Calculated properties

Task: estimate the PBEsol0+SOC result for AsLaO3 (space group R3m).
Answer: theoretical smallest direct gap 6.219 eV, shear modulus (Hill average) 13.30 GPa, Young's modulus (Hill average) 36.91 GPa, elastic constant C11 134.0 GPa, elastic constant C12 100.7 GPa and elastic constant C13 45.38 GPa

Q: What does PBEsol+D3(BJ) give for Br4CuIn (space group C2/m)?
A: The theoretical smallest direct gap is 0.510 eV.

Task: estimate the EV93 result for n = 2 Ruddlesden–Popper O7Sr3Ti2 (-1.5% (110) biaxial strain).
Answer: theoretical smallest direct gap 2.369 eV

Q: What does DFT-HSE06 give for Pb5S6Sn (space group P2/m)?
A: The theoretical smallest direct gap is 0.507 eV.

Task: estimate the DFT-HSE06 result for PbB2S4 (space group I422).
Answer: theoretical smallest direct gap 3.425 eV

Q: What does DFT-r2SCAN give for AlAs2In2P (space group Pm)?
A: The theoretical smallest direct gap is 0.921 eV.

Q: What does HSE06+D3 give for C5N4 (space group R3c) (+3% (11-20) biaxial strain)?
A: The theoretical smallest direct gap is 7.738 eV, the median energy of the optical transitions is 10.37 eV, the energy relative to the unstrained cell is 0.548 meV/atom and the mean in-plane stress, positive in tension is 0.461 GPa.

Q: What does GW (G0W0@r2SCAN) give for CH3F (space group P21/c) (under an applied pressure of 4 GPa) (remark: doubtful: the cells may differ in a second way, such as a distortion that only some of them made, so their differences needn't come from the stated change)?
A: The theoretical smallest direct gap is 11.44 eV.

Task: estimate the CAM-B3LYP result for Ga2PSb (space group Pmc21).
Answer: theoretical smallest direct gap 3.333 eV

Task: estimate the DFT (LDA) result for Bi2CaMgRb2 (space group P-4m2).
Answer: theoretical smallest direct gap 0.742 eV

Q: What does AM05 give for scheelite-type CaMoO4 (space group I41/a)?
A: The theoretical smallest direct gap is 3.379 eV.
As measured, CaMoO4 (I41/a) has a band gap of 3.79 eV (tetragonal scheelite, powder, UV-vis diffuse reflectance).

Q: What does HSE12 give for AsOF (space group P21) (-0.5% biaxial strain in the (010) plane)?
A: The theoretical smallest direct gap is 6.033 eV.

Task: estimate the DFT-HSE06 result for In6MoO12 (space group R-3).
Answer: theoretical smallest direct gap 3.820 eV

Q: What does B1WC give for CuAlS2 (copper aluminum disulfide) (space group Pmn21)?
A: The theoretical smallest direct gap is 1.447 eV.
In the lab, CuAlS2 (I-42d) shows a band gap of 3.5 eV (optical absorption and thermoreflectance).

Q: What does optPBE-vdW give for InB2Al2P5 (space group C2221)?
A: The theoretical smallest direct gap is 0.679 eV.

Task: estimate the DFT (LDA) result for AgInP2S5Se (space group P1).
Answer: theoretical smallest direct gap 1.313 eV

Task: estimate the r2SCAN+D3(BJ) result for C6H7N3OS (space group P21/c) (under an applied pressure of 1 GPa).
Answer: theoretical smallest direct gap 2.468 eV

Q: What does DFT-HSE06 give for Al2Ga4PSb5 (space group P3m1) (uniaxial strain ε = +0.75% along [1-100])?
A: The theoretical smallest direct gap is 0.400 eV.

Task: estimate the HSE12 result for CaF6Te (space group Immm) (lattice parameters set to SrTeF6 values).
Answer: theoretical smallest direct gap 6.055 eV

Q: What does revPBE0 give for K2S7SeSn4 (space group P1)?
A: The theoretical smallest direct gap is 3.616 eV.

Q: What does rev-vdW-DF2 give for PtN2 (space group Pa-3) (+0.5% uniaxial strain along [001])?
A: The theoretical smallest direct gap is 1.950 eV.

Q: What does DFT-HSE06 give for LaN2OTa (space group Fmmm) (starting from the C2/m structure)?
A: The theoretical smallest direct gap is 1.646 eV, the median energy of the optical transitions is 6.016 eV and the energy relative to the Fmmm structure is 0.000 meV/atom.
In the lab, LaN2OTa (alloy, Imma) shows a band gap of 2.0 eV (optical measurement).

Q: What does GW (G0W0@HSE06) give for PbZrO3 (space group Amm2) (+4.5% shear strain between [100] and [010])?
A: The theoretical smallest direct gap is 4.250 eV.

Q: What does rev-vdW-DF2 give for CdCl2H8N4 (space group C2/m)?
A: The theoretical smallest direct gap is 4.303 eV.